First-principles data

Within vdW-DF3-opt2, BaLaPd2P2 (space group P-3m1) is found to have a density of states within about 0.2 eV of the Fermi energy of 0.267 states/eV per atom.
Within r2SCAN+rVV10, Ba2NiAgAs2 (space group P-6m2) is found to have a density of states within about 0.2 eV of the Fermi energy of 0.616 states/eV per atom.
LuRu3B2 (space group P6/mmm) was studied in DFT (LDA), where its density of states within about 0.2 eV of the Fermi energy equals 0.612 states/eV per atom.
Within HSE12, ZnAl3 (space group I4/mmm) is found to have a density of states within about 0.2 eV of the Fermi energy of 0.310 states/eV per atom and a mean Fermi speed of 16.84 10⁵ m/s.
CaCuGe (space group P6_3/mmc) was studied in GAM (remark: doubtful: it relaxed to a cell whose proportions differ from the given one's by over 8%), where its density of states within about 0.2 eV of the Fermi energy equals 0.431 states/eV per atom.
Ta4W (space group R-3m) (-4.5% uniaxial deformation along [11-20], cell otherwise fixed) was studied in SOGGA, where its density of states within about 0.2 eV of the Fermi energy equals 0.988 states/eV per atom, its E_strain equals 39.71 meV per atom and its tension-positive uniaxial stress equals -16.94 GPa.
Within r2SCAN+SOC, RuSi (space group Pnma) (cell parameters taken from PtSi) is found to have a density of states within about 0.2 eV of the Fermi energy of 0.838 states/eV per atom.
Within DFT-r2SCAN, TiPtCu2 (space group P4/mmm) is found to have a density of states within about 0.2 eV of the Fermi energy of 1.240 states/eV per atom and a mean Fermi speed of 2.525 10⁵ m/s.
Within DFT (LDA), ZrTa2Ga4 (space group I4/mmm) is found to have a density of states within about 0.2 eV of the Fermi energy of 0.263 states/eV per atom.
Within DFT-PBEsol, AgCu2Sn (space group Ama2) is found to have a density of states within about 0.2 eV of the Fermi energy of 0.264 states/eV per atom, a modulus of rigidity (Hill average) of 34.28 GPa, a Hill Young's modulus E_H of 93.49 GPa, a polycrystalline Poisson's ratio ν (Hill average) of 0.363, a longitudinal sound speed in the polycrystalline material of 4.097 km/s and a transverse sound velocity v_t of the polycrystalline aggregate of 1.897 km/s.
WRu2Ag (space group Cmcm) (cell parameters taken from WRu2Ir) was studied in DFT-r2SCAN, where its density of states within about 0.2 eV of the Fermi energy equals 0.868 states/eV per atom.
WPd2In (space group P4/mmm) was studied in DFT-HSE06, where its density of states within about 0.2 eV of the Fermi energy equals 0.517 states/eV per atom, its modulus of rigidity (Hill average) equals 74.66 GPa, its Hill Young's modulus E_H equals 197.7 GPa, its elastic stiffness constant C11 equals 326.6 GPa, its elastic stiffness constant C12 equals 100.7 GPa and its elastic stiffness constant C13 equals 146.2 GPa.
Within optB86b-vdW, Mo6RuCo (space group Pm-3) (on the lattice of V6RuCo) (remark: doubtful) is found to have a density of states within about 0.2 eV of the Fermi energy of 1.165 states/eV per atom.
Mg2ZrCu (space group P4/mmm) was studied in DFT-r2SCAN, where its density of states within about 0.2 eV of the Fermi energy equals 0.714 states/eV per atom, its mean Fermi speed equals 4.943 10⁵ m/s, its orientationally averaged unscreened plasma frequency equals 5.530 eV, its basal-plane Drude plasma energy ħω_p equals 6.021 eV, its free-carrier plasma energy in the c direction equals 4.387 eV and its direction-averaged resistivity scaling figure of merit (ρ_0λ) equals 9.380 10⁻¹⁶ Ω m².
BaCaIrAgN (space group Imma) (+1% biaxial strain in the (001) plane, other dimensions held) was studied in DFT-r2SCAN, where its density of states within about 0.2 eV of the Fermi energy equals 0.408 states/eV per atom, its E_strain equals 3.286 meV per atom and its average in-plane stress (σ_xx + σ_yy)/2 (tensile > 0) equals 2.282 GPa.
MgSn (space group Pm-3m) was studied in LDA+SOC, where its density of states within about 0.2 eV of the Fermi energy equals 0.485 states/eV per atom.
EuGe2-type BaSi2 (at a pressure of 0.5 GPa) was studied in PBEsol+SOC, where its density of states within about 0.2 eV of the Fermi energy equals 0.334 states/eV per atom and its mean Fermi speed equals 5.543 10⁵ m/s.
PtNiSi (space group P3m1) was studied in DFT-r2SCAN, where its density of states within about 0.2 eV of the Fermi energy equals 0.364 states/eV per atom, its orientationally averaged unscreened plasma frequency equals 5.348 eV, its basal-plane Drude plasma energy ħω_p equals 5.475 eV, its free-carrier plasma energy in the c direction equals 5.085 eV, its direction-averaged resistivity scaling figure of merit (ρ_0λ) equals 11.84 10⁻¹⁶ Ω m² and its bulk resistivity × MFP, basal plane equals 11.98 10⁻¹⁶ Ω m².
Within PBEsol+SOC, TiAlC2 (space group P3m1) (on the lattice of WAlC2) is found to have a density of states within about 0.2 eV of the Fermi energy of 1.157 states/eV per atom and a largest atomic spin magnetic moment of 0.000 μ_B.
Ti4In3 (space group P6/mmm) was studied in r2SCAN+D3(BJ), where its density of states within about 0.2 eV of the Fermi energy equals 0.485 states/eV per atom.
Within r2SCAN+SOC, LaPdInGa2 (space group I-4m2) (cell parameters taken from LaPdHgGa2) is found to have a density of states within about 0.2 eV of the Fermi energy of 0.384 states/eV per atom.
Within DFT-PBEsol, BaMgPd2Cd2 (space group P-3m1) (cell parameters taken from BaMgPd2Zn2) is found to have a density of states within about 0.2 eV of the Fermi energy of 0.377 states/eV per atom.
Measurements on Mo (Im-3m) find a product of resistivity and mean free path of 7.7 10⁻¹⁶ Ω m² (film, 295 K, by Fuchs' model, Fuchs-Sondheimer fit of resistivity against thickness). Measurements on unstrained Mo (Im-3m) find a plasma energy of 7.2 eV (295 K, Drude fit), a plasma energy of 5.78 eV (from infrared Drude fit, optical) and a plasma energy of 7.46 eV (by Drude fit to optical constants). body-centered cubic Mo (+1.6% equibiaxial strain in (111), other strain components zero) was studied in DFT-r2SCAN, where its density of states within about 0.2 eV of the Fermi energy equals 0.577 states/eV per atom, its mean Fermi speed equals 8.148 10⁵ m/s, its orientationally averaged unscreened plasma frequency equals 8.331 eV, its basal-plane Drude plasma energy ħω_p equals 8.327 eV, its free-carrier plasma energy in the c direction equals 8.338 eV and its direction-averaged resistivity scaling figure of merit (ρ_0λ) equals 6.520 10⁻¹⁶ Ω m².
Within r2SCAN+rVV10, Mn2Fe2Ni (space group I4mm) (+1% uniaxial strain along [001], other dimensions held) is found to have a density of states within about 0.2 eV of the Fermi energy of 0.570 states/eV per atom, a spin polarization near the Fermi level of -47.79 % and a largest atomic spin magnetic moment of 3.767 μ_B.
Within r2SCAN+SOC, CaCu3Si (space group I4mm) is found to have a density of states within about 0.2 eV of the Fermi energy of 0.406 states/eV per atom.
HfTiNbSn (space group P4mm) was studied in DFT-HSE06, where its density of states within about 0.2 eV of the Fermi energy equals 0.453 states/eV per atom, its mean Fermi speed equals 5.083 10⁵ m/s, its modulus of rigidity (Hill average) equals 58.74 GPa, its Hill Young's modulus E_H equals 153.5 GPa, its elastic stiffness constant C11 equals 181.7 GPa and its elastic stiffness constant C12 equals 119.5 GPa.
Ga2Al2AsSb3 (space group P3m1) ((11-20) plane strained biaxially by +2%) was studied in DFT (LDA), where its density of states within about 0.2 eV of the Fermi energy equals 0.029 states/eV per atom, its E_strain equals 7.871 meV per atom and its average in-plane stress (σ_xx + σ_yy)/2 (tensile > 0) equals 2.330 GPa.
Within DFT-r2SCAN, Zr3CdC (space group Pm-3m) (cell parameters taken from Zr3InC) is found to have a density of states within about 0.2 eV of the Fermi energy of 0.505 states/eV per atom, an orientationally averaged unscreened plasma frequency of 3.718 eV and a direction-averaged resistivity scaling figure of merit (ρ_0λ) of 16.26 10⁻¹⁶ Ω m².
IrPdSi2 (space group Pmc2_1) was studied in HISS, where its density of states within about 0.2 eV of the Fermi energy equals 0.128 states/eV per atom.
FeCo2AlC (space group P4/mmm) ((100) plane strained biaxially by -2%) was studied in DFT-r2SCAN, where its density of states within about 0.2 eV of the Fermi energy equals 0.396 states/eV per atom, its spin polarization near the Fermi level equals -10.71 %, its largest atomic spin magnetic moment equals 1.973 μ_B, its E_strain equals 12.86 meV per atom and its average in-plane stress (σ_xx + σ_yy)/2 (tensile > 0) equals -10.35 GPa.
Within rMS-RPBEl, PdNiCuSi (space group I-4m2) (cell parameters taken from PdNiCuGa) is found to have a density of states within about 0.2 eV of the Fermi energy of 0.509 states/eV per atom, a mean Fermi speed of 5.477 10⁵ m/s and a largest atomic spin magnetic moment of 0.000 μ_B.
Within WC, Cs2NaZnF6 (space group Fm-3m) (remark: doubtful: the average over energy may be far from the value at the Fermi level itself, and can even change the other way) is found to have a density of states within about 0.2 eV of the Fermi energy of 0.957 states/eV per atom.